tantalum disulfide (TaS$_{2}$), ultrathin sheet
functional: PBE+SOC
remark: doubtful
DOS within ~0.4 eV of E$_{F}$: 0.585 states/eV per atom

Bi$_{2}$InSbS$_{2}$Te$_{4}$ (Pm)
functional: DFT-LDA
remark: doubtful: the gap is so narrow that the bands may be inverted
hole effective mass (harmonic mean over directions): 0.189 m0

β-gallium nitride, (110) slab, 7.9 Å film
functional: DFT-LDA
remark: doubtful: it includes the strain energy of another functional's geometry
E$_{surf}$: 2.13 J m⁻²

ordered Ta$_{0.5}$Nb$_{0.5}$N (P$\bar{6}$), hafnium-on-tantalum substitution (3-fold site), 1 in 9
functional: DFT (PBE)
a: 5.241 Å
lattice parameter c: 5.851 Å
average distance from the dopant site to its 3 nearest neighbors: 2.090 Å
change in cell volume per atom: 0.366 %

NaLi3Ga4S8 (P-4)
functional: DFT (PBEsol)
volumetric mass density: 2.861 g/cm³
average nearest-neighbour interatomic distance: 2.350 Å
a: 5.784 Å
lattice parameter c: 10.05 Å
Na–neighbour distance averaged over the 4 closest atoms: 2.628 Å
Li–neighbour distance averaged over the 4 closest atoms: 2.473 Å

bismuth selenoiodide (BiSeI) (Pnma)
functional: DFT-LDA
enthalpy of formation: -0.56 eV per atom
expt.: formation enthalpy = -102.7 kJ/mol (powder, 298 K, EMF of concentration cells)

Co-Pd-Ni compound CoPdNi (I4mm), (110) slab, 9.2 Å film
functional: DFT (PBEsol)
net magnetic moment μ: 0.97 μ_B/atom

titanium monosilicide (TiSi) (Cmmm), (100) slab, 12.7 Å film
functional: DFT (PBEsol)
E$_{vac}$ − E$_{F}$: 3.89 eV

Cs$_{3}$KTa$_{2}$Cl$_{12}$ (cesium potassium tantalum chloride) (P$\bar{4}$m2)
functional: DFT (PBE)
remark: doubtful: the average over energy may be far from the value at the Fermi level itself, and can even change the other way
DOS within ~0.4 eV of E$_{F}$: 0.559 states/eV per atom

NaCuCl$_{2}$ (sodium copper chloride) (P3m1), (11$\bar{2}$0) slab, 6.1 Å film
functional: HSE06 hybrid DFT
ionization energy: 6.08 eV

ordered Si$_{0.75}$Ge$_{0.25}$O$_{2}$ (P3m1)
functional: DFT (PBE)
remark: doubtful: the cell and its end members may not have kept one structure
mixing energy relative to SiO$_{2}$ and GeO$_{2}$ in the P63/mmc structure: 12.14 meV/atom

Al$_{3}$InP$_{2}$As$_{2}$ (Pm)
functional: PET-OMat-S (machine-learned potential)
arithmetic mean of the Voigt and Reuss shear moduli: 38.80 GPa
modulus of elasticity (Hill average): 97.99 GPa
mixing energy relative to In$_{2}$PAs and Al$_{2}$PAs in the Pmn21 structure: 9.168 meV/atom

RuIrSi$_{4}$ (ruthenium iridium silicide) (R$\bar{3}$m), (11$\bar{2}$0) slab, 6.0 Å film
functional: DFT-LDA
remark: doubtful: it includes the strain energy of another functional's geometry
E$_{surf}$: 1.60 J m⁻²

Ti-Cd compound TiCd (P4/nmm), (100) slab, 7.2 Å film
functional: r2SCAN meta-GGA
E$_{vac}$ − E$_{F}$: 3.67 eV

tin monosulfide (SnS) (Pnma), (010) slab, 8.0 Å film
functional: DFT (PBE)
E$_{vac}$ − E$_{CBM}$: 3.99 eV
expt.: SnS (Pnma): electron affinity = 3.65 eV (single crystal, 300 K, XPS and IPES)

ordered In$_{0.5}$Al$_{0.5}$N (P3m1), (11$\bar{2}$0) slab, 8.3 Å film
functional: HSE06 hybrid DFT
E$_{vac}$ − E$_{CBM}$: 3.97 eV